{"formula": "cubic AuInSn", "sg": "F-43m, No. 216", "xc": "DFT-PBEsol", "average volume per atom [Å³ per atom]": 24.0}
{"formula": "tetragonal HfN2Zr", "sg": "P4/mmm, No. 123", "xc": "DFT-r2SCAN", "average volume per atom [Å³ per atom]": 11.8}
{"formula": "orthorhombic Ge7Pb", "sg": "Pmm2, No. 25", "xc": "GFN1-xTB (tight binding)", "average volume per atom [Å³ per atom]": 26.3}
{"formula": "trigonal CdSe4Y2", "sg": "P3m1, No. 156", "case": "P3m1-ordered, unlike-pair fraction 75%", "xc": "DFT-PBEsol", "average volume per atom [Å³ per atom]": 32.4}
{"formula": "orthorhombic KO6ScSn2", "sg": "Amm2, No. 38", "xc": "SevenNet-l3i5 (machine-learned potential)", "average volume per atom [Å³ per atom]": 13.7}
{"formula": "orthorhombic PdRb2Te2", "sg": "Immm, No. 71", "case": "(001) biaxial strain, ε = -1.5%", "xc": "DFT (LDA)", "average volume per atom [Å³ per atom]": 31.8}
{"formula": "monoclinic BeHgTe4Zn2", "sg": "Pm, No. 6", "case": "(001) biaxial strain, ε = +1.5%", "xc": "MACE-MPA-0 (machine-learned potential)", "average volume per atom [Å³ per atom]": 30.1}
{"formula": "tetragonal As2Ba2O2Zn3", "sg": "I4/mmm, No. 139", "xc": "DFT-PBEsol", "average volume per atom [Å³ per atom]": 18.6}
{"formula": "1T-titanium disulfide", "case": "(0001) biaxial strain, ε = +1%", "xc": "r2SCAN+rVV10", "average volume per atom [Å³ per atom]": 19.5, "observed": "unstrained TiS2 (P-3m1): volume 18.96 Å³/atom (diffraction)"}
{"formula": "tetragonal silica", "sg": "I4/mmm, No. 139", "case": "pressurized to 6 GPa", "xc": "rigid-ion Morse (force field)", "average volume per atom [Å³ per atom]": 16.8, "observed": "SiO2 (P3121) at ambient pressure: volume 12.56 Å³/atom (diffraction)"}
{"formula": "monoclinic CoFe6", "sg": "C2/m, No. 12", "xc": "DFT-PBE", "average volume per atom [Å³ per atom]": 11.5}
{"formula": "orthorhombic GaIn4P5", "sg": "Imm2, No. 44", "case": "uniaxial strain ∥ [001]: +1.5%", "xc": "PET-OMat-S (machine-learned potential)", "average volume per atom [Å³ per atom]": 25.4}
{"formula": "cubic AlGa3P4", "sg": "P-43m, No. 215", "case": "(001) biaxial strain, ε = -2.4%", "xc": "GFN1-xTB (tight binding)", "average volume per atom [Å³ per atom]": 21.6}
{"formula": "SrHfCu10", "sg": "P6/mmm", "case": "-1.5% biaxial strain in the (10-10) plane", "xc": "LAK", "average volume per atom [Å³ per atom]": 15.0}
{"formula": "tetragonal bismuth oxybromide", "sg": "P4/nmm, No. 129", "case": "uniaxial strain ∥ [100]: -0.75%", "xc": "r2SCAN+D3(BJ)", "average volume per atom [Å³ per atom]": 20.9, "observed": "unstrained BiOBr (P4/nmm): volume 20.64 Å³/atom (diffraction)"}
{"formula": "orthorhombic BaO6PbTi2", "sg": "Amm2, No. 38", "xc": "SCAN", "average volume per atom [Å³ per atom]": 12.7}
{"formula": "NiAs-type aluminum phosphide", "case": "2 GPa, relaxed from the NiAs prototype", "xc": "r2SCAN+rVV10", "average volume per atom [Å³ per atom]": 15.6}
{"formula": "Sb4STe5", "sg": "Pm", "case": "-3% uniaxial strain along [001]", "xc": "PET-OMat-S+D3(BJ) (machine-learned potential)", "average volume per atom [Å³ per atom]": 30.2}
{"formula": "CaHgSnSe3", "sg": "P-6", "xc": "DFT-PBE", "average volume per atom [Å³ per atom]": 35.0}
{"formula": "CuAu-ordered Ga2SbAs", "sg": "P-4m2", "case": "+1.5% biaxial strain in the (100) plane", "xc": "PW91", "average volume per atom [Å³ per atom]": 27.9}
{"formula": "rhombohedral Co3Ta", "sg": "R-3m, No. 166", "xc": "DFT-PBEsol", "average volume per atom [Å³ per atom]": 11.5, "observed": "volume 12.21 Å³/atom (diffraction)"}
{"formula": "tetragonal CdO4Sn2Zn", "sg": "P4mm, No. 99", "case": "pressurized to 6 GPa", "xc": "DFT (LDA)", "average volume per atom [Å³ per atom]": 13.5}
{"formula": "tetragonal Cl3PY2", "sg": "P4/mmm, No. 123", "case": "(100) biaxial strain, ε = -1.5%", "xc": "DFT-PBE", "average volume per atom [Å³ per atom]": 26.5}
{"formula": "rhombohedral manganese(II) oxide", "sg": "R-3m, No. 166", "xc": "DFT-PBEsol", "average volume per atom [Å³ per atom]": 10.4, "observed": "MnO (Fm-3m): volume 11.02 Å³/atom (diffraction)"}
{"formula": "AlB2-type tantalum diboride", "sg": "P6/mmm, No. 191", "case": "pressurized to 2 GPa", "xc": "DFT-PBE", "average volume per atom [Å³ per atom]": 9.1, "observed": "TaB2 (P6/mmm) at ambient pressure: volume 8.81 Å³/atom (diffraction)"}
{"formula": "tetragonal O2Sc2Te", "sg": "I4/mmm, No. 139", "xc": "DFT-PBEsol", "average volume per atom [Å³ per atom]": 15.8}
{"formula": "orthorhombic Ba2O6TiZr", "sg": "Pmm2, No. 25", "case": "initialized in orthorhombic Pmm2", "xc": "rigid-ion Morse (force field)", "remark": "doubtful", "average volume per atom [Å³ per atom]": 13.9}
{"formula": "Fe2Ni", "sg": "I4/mmm", "xc": "DFT-PBE", "average volume per atom [Å³ per atom]": 11.4}
{"formula": "tetragonal HgPb4S5", "sg": "I-4m2, No. 119", "xc": "DFT (LDA)", "average volume per atom [Å³ per atom]": 32.3}
{"formula": "orthorhombic O6Pb2RuTa", "sg": "Pmm2, No. 25", "xc": "AM05", "average volume per atom [Å³ per atom]": 12.8}
{"formula": "monoclinic Al6Cu2Rh", "sg": "C2/m, No. 12", "case": "pressurized to 15 GPa", "xc": "DFT-PBEsol", "average volume per atom [Å³ per atom]": 14.7}
{"formula": "tetragonal B2CoNi", "sg": "I-4m2, No. 119", "xc": "DFT (LDA)", "average volume per atom [Å³ per atom]": 7.6}